First-principles data

DFT (r2SCAN) predicts that Cs2KPdCl5F (Cm) has a mean atomic volume of 29.0 A^3/atom.
LAK gives TiCoAuGa (I-4m2) (at 4 GPa) a magnetic moment per atom of 0.28 Bohr magnetons per atom.
DFT-PBEsol gives AgCuHfMgTe4 (I-4, tetragonal) a modulus of rigidity (Hill average) of 9.90 GPa, an E_Hill of 27.77 GPa, an ω_max(Γ) of the simulation cell of 230.4 1/cm, an energy of mixing ΔE_mix (reference states: MgCu2HfTe4 and MgAg2HfTe4, both in space group I-42m) of -2.492 meV atom⁻¹, a polycrystalline Poisson's ratio ν (Hill average) of 0.403 and a longitudinal sound speed in the polycrystalline material of 3.190 km/s.
DFT (r2SCAN) gives Mg3Se4Sn (I-42m, tetragonal) a static relative permittivity of 10.0.
PET-MAD-S 1.6 (machine-learned potential) gives Br3Cl2In3Tl2 (Cm, monoclinic) (remark: doubtful: the cell and its end members may not have kept one structure) an energy of mixing ΔE_mix (reference states: Tl5Cl2Br3 and In5Cl2Br3, both in space group C2/m) of 0.049 meV atom⁻¹.
r2SCAN+D3(BJ) gives ordered Ga0.5Al0.5P (R3m, rhombohedral) (under biaxial strain of -0.75% in the (0001) plane) a strain energy of 1.603 meV atom⁻¹ and an average in-plane stress (σxx + σyy)/2 (tensile > 0) of -1.610 GPa.
DFT (r2SCAN) gives ordered Ga0.875Al0.125 (P-6m2, hexagonal) a mean atomic volume of 17.6 A^3/atom.
DFT (LDA) gives BCd2ClN2 (C2/c, monoclinic) (remark: doubtful: it includes the strain energy of another functional's geometry) an E_f of -0.53 eV per atom.
SevenNet-0 (machine-learned potential) gives C2CoMg2Ni5 (I4/mmm, tetragonal) an aggregate shear-wave velocity VS of 1.973 km/s and an elastic Debye temperature θD of 299.2 K.
BEEF-vdW predicts that Ge4HfSc (Pm, monoclinic) has a mean density of states in a window of roughly ±0.4 eV centred on EF of 0.318 states/eV per atom.
DFT-PBEsol gives spinel CdIn2O4 (Fd-3m, cubic) (+0.5% [001] uniaxial strain) a calculated band gap Eg of 0.97 eV.
optB88-vdW predicts that Ag2AlInPd2Zr2 (P-4m2, tetragonal) has a mean density of states in a window of roughly ±0.2 eV centred on EF of 0.424 states/eV per atom.
WC predicts that B2 CoHf has a calculated band gap Eg of 0.00 eV.
SevenNet-0 (machine-learned potential) predicts that Y2AsTe (R3m) (remark: without LO-TO splitting) has a highest-frequency Γ mode without LO–TO splitting of 172 1/cm.
hybrid DFT (HSE06) predicts that GeMo3 (P4/mmm, tetragonal) has a mean atomic volume of 15.0 A^3/atom.
OFR2 gives AsCa2MgSb (Cmc21, orthorhombic) a mean atomic volume of 26.4 A^3/atom.
DFT-PBEsol predicts that ordered Mg2Sn0.5Ge0.5 (P4/mmm, tetragonal) has a density of 3.408 g/cc, a mean distance to the closest neighbouring atom of 2.811 angstrom, an average distance between Ge and its 8 nearest neighbours of 2.798 angstrom and an average distance between Sn and its 8 nearest neighbours of 2.877 angstrom.
DFT (r2SCAN) predicts that ordered Sc0.25Al0.75N (Pm, monoclinic) has an E_f of -1.63 eV per atom.
DFT (r2SCAN) gives hexagonal Ga2S3 (under biaxial strain of +1% in the (11-20) plane) (remark: without LO-TO splitting) a highest-frequency Γ mode without LO–TO splitting of 405 1/cm. Experimentally, unstrained Ga2S3 (Cc) has a highest zone-centre phonon of 407 cm⁻¹ (powder, Raman scattering).
DFT (r2SCAN) predicts that ordered Ba0.25Sr0.75O (Pm-3m, cubic) (under biaxial strain of +1% in the (001) plane) (remark: without LO-TO splitting) has a highest-frequency Γ mode without LO–TO splitting of 310 1/cm.
DFT-PBEsol gives GeMg4SSe4 (Cm, monoclinic) (remark: doubtful) a CBM effective mass of 0.36 mₑ.
hybrid DFT (HSE06) gives C4HfSiZr2 (P3m1, trigonal) a calculated band gap Eg of 1.42 eV.
DFT-PBEsol predicts that Cu3InY2 (Cm, monoclinic) has a longitudinal sound speed in the polycrystalline material of 4.156 km/s, an aggregate shear-wave velocity VS of 1.911 km/s and an elastic Debye temperature θD of 240.7 K.
PET-OMat-S (machine-learned potential) predicts that Ga2MgS4 (P-42m, tetragonal) has a minimum optical phonon frequency ω_min at the Γ point (imaginary modes negative) of 96.77 1/cm.